Calculated properties

Within HSE06, SrZr(BO3)2 in R-3 is found to have a calculated minimum direct band gap of 6.49 eV and a calculated band gap with SOC of 6.49 eV.

CuNiSrGe2 in No. 119 was studied in r2SCAN, where its NN Cu–Ge separation equals 2.41 Å, its NN Ni–Ge separation equals 2.41 Å and its NN Sr–Ge separation equals 3.28 Å.

CsEuS2 in P63/mmc was studied in r2SCAN+rVV10, where its site-projected magnetic moment of Eu equals 6.32 μ_B and its site-projected magnetic moment of S equals -0.18 μ_B.

Ba4Sb3 in No. 220 was studied in r2SCAN+rVV10, where its CIE 1976 lightness equals 65, its redness (a*) equals 0.00, its b* equals 5 and its metric chroma C*_ab equals 5.

Within r2SCAN, Ga2Ag2Sr in No. 129 is found to have an electronic DOS at the Fermi energy of 0.46 per eV per atom.

C16H8O3 in P-1 was studied in r2SCAN+rVV10, where its density of states effective mass for electrons equals 9.1 m_e, its N_c at 300 K equals 6.9e+20 cm⁻³, its energy offset of the second conduction band from the first equals 0.00 eV, its effective mass of a hole (m*_h) equals 1.9 m_e, its density of states effective mass of holes equals 3.5 m_e and its hole effective density of states (Nv) at 300 K equals 1.7e+20 cm⁻³.

CaTlLiF6 in No. 102 was studied in r2SCAN, where its electron mass m* in the basal (ab) plane equals 0.89 m_e and its electron effective mass along c equals 0.90 m_e.

Sn4Ag3PtBa2 in No. 115 was studied in r2SCAN, where its barium 5p occupation number per atom equals 6.0, its occupied Ba 5p band center relative to the Fermi level equals -13.68 eV, its platinum 5d occupation number per atom equals 9.2, its occupied Pt 5d band center relative to the Fermi level equals -3.02 eV, its silver 4d occupation number per atom equals 9.8 and its occupied Ag 4d band center relative to the Fermi level equals -5.18 eV.

Within r2SCAN+rVV10, RbO8F6 in No. 2 is found to have an electron band mass of 5.20 m_e.

YLa2Na3S6 in No. 12 was studied in r2SCAN, where its density of states effective mass for electrons equals 1.5 m_e, its N_c at 300 K equals 4.5e+19 cm⁻³, its energy offset of the second conduction band from the first equals 0.30 eV, its effective mass of a hole (m*_h) equals 1.7 m_e, its density of states effective mass of holes equals 4.9 m_e and its hole effective density of states (Nv) at 300 K equals 2.8e+20 cm⁻³.

Ni13Gd4C4 in No. 65 was studied in r2SCAN, where its logarithmic volume derivative of the magnetic moment equals 0.37 and its modulus of hydrostatic compression equals 166 GPa.

Ga6Cu4Ca in No. 187 was studied in r2SCAN, where its width of the hyperbolic region equals 0.00 eV and its interband ε_2 averaged over 800–2500 nm equals 66.

Within r2SCAN+rVV10, Tl2SeBr2Cl4 in No. 87 is found to have a rate of change of the band gap with pressure of -127 meV/GPa, a calculated ∂E_g/∂(ln V) of 2.86 eV, a calculated dE_g^dir/d ln V of 2.49 eV and a modulus of hydrostatic compression of 22.4 GPa.

Y8CAs4S3 in No. 166 was studied in r2SCAN, where its reflectance at a wavelength of 450 nm equals 28 %, its reflectance at a wavelength of 550 nm equals 29 %, its reflectance at a wavelength of 633 nm equals 27 % and its reflectance at a wavelength of 650 nm equals 27 %.

Co4La5 in No. 12 was studied in r2SCAN, where its lanthanum 5d density of states at the Fermi energy per eV per lanthanum atom equals 0.74, its lanthanum 4f density of states at the Fermi energy per eV per lanthanum atom equals 0.069 and its cobalt 3d density of states at the Fermi energy per eV per cobalt atom equals 0.44.

CuSc6As2 in No. 189 was studied in r2SCAN, where its net spin moment equals 0.6 μB/atom.

Within r2SCAN+rVV10, Hg2KRb2Cl7 in No. 139 is found to have a chlorine 3p occupation number per atom of 5.7 and a centre of gravity of the occupied Cl 3p states with respect to the top of the valence band of -1.92 eV.

tantalum trialuminide in No. 59 was studied in r2SCAN, where its density of states at the Fermi level with spin-orbit coupling equals 0.04 per eV per atom and its cohesive energy E_c including the spin-orbit interaction equals 4.90 eV atom⁻¹. As measured, TaAl3 (DO22, I4/mmm) has a cohesive energy of 4.79 eV per atom (derived from heat of formation).

MnGe2 in I4/mcm was studied in r2SCAN, where its bulk resistivity times mean free path along the axis where the product is largest equals 14.5 ×10⁻¹⁶ Ω m².

Within r2SCAN+rVV10, NpLiNaSe3 in No. 11 is found to have a magnitude of m_s(Np) with SOC of 2.83 μ_B.

Within r2SCAN, Li4Sr3Ge2N6 in C2/m is found to have a V/N of 13 Å³/atom. In the lab, it shows a volume of 12.94 Å³/atom (diffraction).

Within HSE06, C28H28CoN2O6 in No. 2 is found to have a calculated bandgap of 2.9 eV.

Within r2SCAN+rVV10, C11H10Cl2CuIN2S2 in P-1 is found to have a carbon 2p occupation number per atom of 2.5, a centre of gravity of the occupied C 2p states with respect to the top of the valence band of -6.48 eV, a sulfur 3p occupation number per atom of 3.7, a centre of gravity of the occupied S 3p states with respect to the top of the valence band of -4.66 eV, an iodine 5p occupation number per atom of 5.6 and a centre of gravity of the occupied I 5p states with respect to the top of the valence band of -2.51 eV.

Bi2FeHo6 in No. 189 was studied in r2SCAN+rVV10 (remark: metallic, and in good metals electrons carry most of the heat), where its B/G ratio equals 1.67, its speed of longitudinal sound waves equals 3.35 km s⁻¹, its S-wave velocity V_S equals 1.93 km s⁻¹, its average sound speed v_avg equals 2.14 km s⁻¹, its Θ_D equals 213 K and its κ_min equals 0.45 W/(m K).